First-principles data

CdSe (space group Pm-3n) by r2SCAN -> compression modulus 41 GPa [observed: CdSe (wurtzite, P63mc): bulk modulus = 53 GPa]
NiPtS₂Br₂ (space group P3̄m1) by r²SCAN+rVV10 -> net magnetization 0.00 μB per atom
Rb2Hg3Se2S2 (space group Pbcn) by HSE06 -> theoretical band-gap energy 2.40 eV
monoclinic zirconium oxide (space group P2₁/c), (111̄) surface by r2SCAN -> surface energy γ 1.16 J/m2 [observed: ZrO2 (monoclinic, P21/c): mean surface energy = 1.9 J/m² (surface enthalpy, derived from calorimetric data)]
RaUO₄ (space group Pbcm) by r²SCAN+U -> compression modulus 98 GPa
MgAl₂SiO₆ (space group R3), (21̄1̄6) surface by r2SCAN -> surface energy γ 1.85 J/m2
MgZn₂O₃ (space group P3m1), (101̄0) surface by r2SCAN -> surface energy γ 1.25 J/m2
NaMgTl (space group P4/nmm) by r2SCAN -> formation energy from the elements -0.08 eV/atom
NiPd₄In₅ (space group P4/mmm), compare: mixture by LDA -> LDA equilibrium volume 16.16 A^3/atom, formation energy in the local density approximation -0.460 eV/atom
NaBa₂Bi (space group Fm3̄m) by a learned potential, on a structure that the potential relaxed and DFT didn't -> MLIP-relaxed volume (no DFT relaxation) 38.96 A^3/atom, MLFF formation energy E_form of the MLFF-optimised structure without DFT re-optimisation -0.607 eV/atom, MLP-predicted formation energy with respect to competing phases for a structure relaxed by the MLP only, without DFT 113 meV/atom
CsKSb (space group R3̄m) by r²SCAN+rVV10 -> maximum directional lattice thermal conductivity at 300 K from the Boltzmann transport equation with r2SCAN 0.54 W/mK
KVS₂ (space group R3̄m) by r2SCAN -> cell volume per atom 20.8 A^3/atom
KCuS2 (space group P4/mbm) by r2SCAN -> elastic shear modulus 15 GPa, tensile modulus 40 GPa
SrC₃F (space group P3̄m1) by r2SCAN -> compression modulus 125 GPa
Fe₇Ga (space group Im3̄m) by r2SCAN -> maximum atomic magnetic moment μ_max 2.75 Bohr magnetons, magnetization 2.20 T, absolute DOS spin polarization at EF 29 %, energy of the lowest non-ferromagnetic order relative to the ferromagnetic state 163 meV per magnetic atom
HfN (space group P63/mmc) by PBEsol -> cell volume per atom 11.4 A^3/atom [observed: HfN (Fm-3m): volume = 11.53 Å³/atom (diffraction)]
Nb₇V₂O₁₀ (space group P4/mmm) by Meep, on r²SCAN+U -> polarization contrast ratio of the wire grid at a wavelength of 365 nm 21.6 dB, wire grid polariser transmission at 365 nm 65 %
YNbB₄ (space group P6/mmm), spin-orbit: if heavy by r2SCAN -> r2SCAN square-wire resistivity ρ (w = 8 nm, T = 300 K, any SOC correction included) 21.9 μΩ-cm
Ge₂AsS₂ (space group C2/m) by vdW-DF-cx -> formation energy from the elements -0.14 eV/atom
Ba₉O₈ (space group I4/mmm), spin-orbit: if heavy by linear response in r²SCAN -> electron-phonon coupling constant λ 0.26
Nd₃ScBi₅ (space group P6₃/mcm) by r²SCAN+rVV10 (remark: 4f moments left out) -> net magnetization 0.00 μB per atom
CdCN₂ (cadmium carbodiimide) (space group R3̄m) by HSE06 -> theoretical band-gap energy 3.65 eV
MgCd₃Ge₂Te₃Se₃ (space group R3m) by a fit to the RPA's screening (on r²SCAN's bands) -> reciprocal screening length 1.14 Å⁻¹
TeSeO₄ (space group Pmc2₁) by r²SCAN+rVV10 -> formation energy from the elements -0.93 eV/atom
SrTi₂O₅ (space group Cmmm) by r²SCAN, of the electrons alone, at long wavelengths -> birefringence 0.354, optical refractive index 2.470
In₅As₃P₂ (space group R3m), wavelength: 850, thickness: 1500, diameter: 30, bias: 3, gap: HSE06, bands: hse06 by AMSET (on HSE06's bands) -> electron mobility (μe) in the PD 5769.3 cm2/V·s, μp in the photodiode 260.0 cm2/V·s
LaAl3O6 (space group C2/m), temperature: 300 by r2SCAN -> κL along c at 300 K (r2SCAN-BTE) 12.26 W/mK
Sr₃Pd₂Cu (space group P3̄m1) by r2SCAN -> calculated density 5.80 g/cm^3, E_hull (compound itself excluded from the hull) 105 meV/atom, atomisation energy per atom 3.26 eV/atom, D(EF) 0.36 per eV per atom
L12 Fe₃Ge by r2SCAN -> net magnetization 1.95 μB per atom [observed: saturation moment per atom = 1.65 μB (cubic L1_2 (ε1), 0 K)]
V₃Cr₃Ge₂ (space group Ia3̄d) by r2SCAN -> elastic shear modulus 123 GPa, tensile modulus 283 GPa
Be₃P₂ (triberyllium diphosphide) (space group P4̄2₁m) by r²SCAN+rVV10 -> elastic shear modulus 75 GPa, tensile modulus 180 GPa
defect chalcopyrite zinc indium selenide by r²SCAN+rVV10 -> net magnetization 0.00 μB per atom